{"compound": "Na3LuI6", "space_group": "R3", "method": "PET-MAD-S 1.6+D3(BJ) (machine-learned potential)", "formation energy [eV/atom]": -1.73}
{"compound": "TiCrNiAl", "space_group": "F-43m", "method": "AM05", "density of states within about 0.2 eV of the Fermi level [states/eV per atom]": 1.476, "mean Fermi velocity [10⁵ m/s]": 1.270, "spin polarisation near the Fermi level [%]": -77.93, "largest spin moment on one atom [μB]": 1.001}
{"compound": "cubic SrCl2", "method": "DFT (LDA)", "calculated smallest direct gap [eV]": 5.103, "lab value": "band gap 7.5 eV (Cl K and L2)"}
{"compound": "orthorhombic In3BP4", "space_group": "No. 38", "method": "hybrid DFT (HSE06)", "calculated smallest direct gap [eV]": 0.680}
{"compound": "tetragonal Mo2Ni", "space_group": "No. 140", "method": "DFT (PBEsol)", "remark": "without LO-TO splitting", "highest zone-center phonon frequency [cm-1]": 344}
{"compound": "tetragonal SrMgSi3", "space_group": "No. 119", "method": "PET-MAD-S 1.6 (machine-learned potential)", "bulk modulus [GPa]": 58}
{"compound": "tetragonal ordered PbS0.2Se0.4Te0.4", "space_group": "No. 107", "method": "LDA+SOC", "formation energy [eV/atom]": -0.36}
{"compound": "orthorhombic CdSnSTe", "space_group": "No. 25", "method": "DFT (r2SCAN)", "volume [Å³/atom]": 28.3}
{"compound": "tetragonal YNiSiN", "space_group": "No. 129", "method": "DFT (LDA)", "calculated band gap [eV]": 0.00}
{"compound": "Cs2MgPbTe4", "space_group": "I-42m", "method": "DFT (PBEsol)", "remark": "doubtful", "mean electronic relative permittivity": 8.468, "long-wavelength refractive index (mean over directions)": 2.910}
{"compound": "beta-PtO2", "space_group": "Pnnm", "system": "-4.5% uniaxial strain along [001], other dimensions held", "method": "WC", "energy relative to the unstrained cell [meV/atom]": 32.25, "uniaxial stress, positive in tension [GPa]": -22.01}
{"compound": "GeSn2", "space_group": "P3m1", "system": "+4.5% uniaxial strain along [0001]", "method": "SevenNet-0 (machine-learned potential)", "volume [Å³/atom]": 32.7}